Computed values

Ga7Sb5As2 (R3m, no. 160), at 1 GPa / PET-OMAD-S+D3(BJ) (machine-learned potential) / volume: 25.5 Å3/atom
Cu2In (I4/mmm, no. 139) / optB88-vdW / near-Fermi-level density of states (DOS, window half-width ≈ 0.2 eV): 0.242 states/eV per atom / average band velocity magnitude at EF: 11.77 10⁵ m/s
In3GaTeSeS2 (Cm, no. 8) / rVV10 / volume: 29.8 Å3/atom
Ga3AlP3Sb (Amm2, no. 38) / r²SCAN / volume: 22.4 Å3/atom
ScHf3Zr (Cm, no. 8) / r²SCAN / average distance from Zr to its 12 nearest neighbors: 3.190 angstrom / average distance from Hf to its 12 nearest neighbors: 3.182 angstrom
AgNCO (P21/m, no. 11), -4.5% uniaxial strain along [100] / DFT-LDA (remark: doubtful: it relaxed to a cell whose proportions differ from the given one's by over 8%) / min. optical phonon freq. at Γ (imag. as negative): 34.42 cm^-1
Zn2Si (Fm-3m) / vdW-DF3-opt1 / volume: 16.5 Å3/atom
cubic SrTiO3 (Pm-3m) / SCAN+rVV10 / volume: 11.9 Å3/atom; vs measured: volume = 11.91 Å³/atom (diffraction)
MgInZr8Ag2 (I4/mmm, no. 139) / r²SCAN / enthalpy of formation: -0.14 eV per atom
ScIn4N5 (I4/m, no. 87) / DFT-LDA / theoretical energy band gap: 0.78 eV
Mg2Zn5Se7 (R3m, no. 160) / GGA-PBEsol / θD from the mean sound velocity: 255.2 K
cubic antiperovskite Ca3GeO (Pm-3m) / HSE / min. optical phonon freq. at Γ (imag. as negative): 106.0 cm^-1
K6OSI2 (Fm-3m, no. 225) / GGA-PBEsol / enthalpy of formation: -1.28 eV per atom
Ca3YLu2Rh6 (Cmmm, no. 65) / r²SCAN / volume: 19.4 Å3/atom
Sr2RuTlO6 (Fm-3m, no. 225) / r²SCAN (remark: not the ground state) / volume: 13.8 Å3/atom
Ti4AgAl3 (Pmmm, no. 47) / GGA-PBEsol / θD from the mean sound velocity: 448.5 K
PbSn2ZnSe4 (Cm, no. 8) / r²SCAN (remark: doubtful) / static relative permittivity: 24.7
Zr2VSi2Ge (Cmmm, no. 65) / GGA-PBEsol / theoretical energy band gap: 0.00 eV
WCdInF6 (P312, no. 149) / HSE (remark: doubtful: the cells may be in different spin or electronic states, so their differences needn't come from the stated change) / min. optical phonon freq. at Γ (imag. as negative): -81.64 cm^-1
Pt2ZnGa2 (P-3m1) / rev-vdW-DF2 / near-Fermi-level density of states (DOS, window half-width ≈ 0.2 eV): 0.298 states/eV per atom
Cs2K2ZnP2 (R-3m, no. 166), +0.75% biaxial strain in the (11-20) plane / WC / volume: 37.6 Å3/atom
HfNb3N4 (Pmmm), on the lattice of HfZr3N4 / DFT-LDA / theoretical energy band gap: 0.00 eV
Pb2CdSeSTe (Cm, no. 8) / GGA-PBEsol (remark: doubtful: the gap is so narrow that the bands may be inverted) / hole effective mass (harmonic mean over directions): 0.387 m_e
Al2NP (P3m1, no. 156), +1.6% biaxial strain in the (11-20) plane, other dimensions held / GGA-PBEsol (remark: without LO-TO splitting) / maximum zone-center phonon frequency (no LO-TO splitting): 617 cm^-1
HfTa3Pd2Si4 (Cm, no. 8) / BEEF-vdW / enthalpy of formation: -0.61 eV per atom
W4NbMo3 (Cm, no. 8) / SevenNet-l3i5 (machine-learned potential) / enthalpy of formation: -0.05 eV per atom
Sr4Zr3PbO12 (P-1) / GGA-PBEsol / volume: 13.9 Å3/atom
SrAs2 (P21/m, no. 11) / MACE-MPA-0 (machine-learned potential) (remark: without LO-TO splitting) / maximum zone-center phonon frequency (no LO-TO splitting): 191 cm^-1
Ba2Zn3Ag (R-3m, no. 166) / rev-vdW-DF2 / theoretical energy band gap: 0.00 eV
Ag4S3O3 (P1) / HSE / volume: 17.1 Å3/atom
SrCO3 (Imm2, no. 44) / BEEF-vdW / volume: 14.4 Å3/atom; vs measured: SrCO3 (Pnma): volume = 12.84 Å³/atom (diffraction)
Hg3Mn3Se4Te2 (P3m1) / r²SCAN+rVV10 (remark: not the ground state) / net spin moment: 1.25 μ_B/atom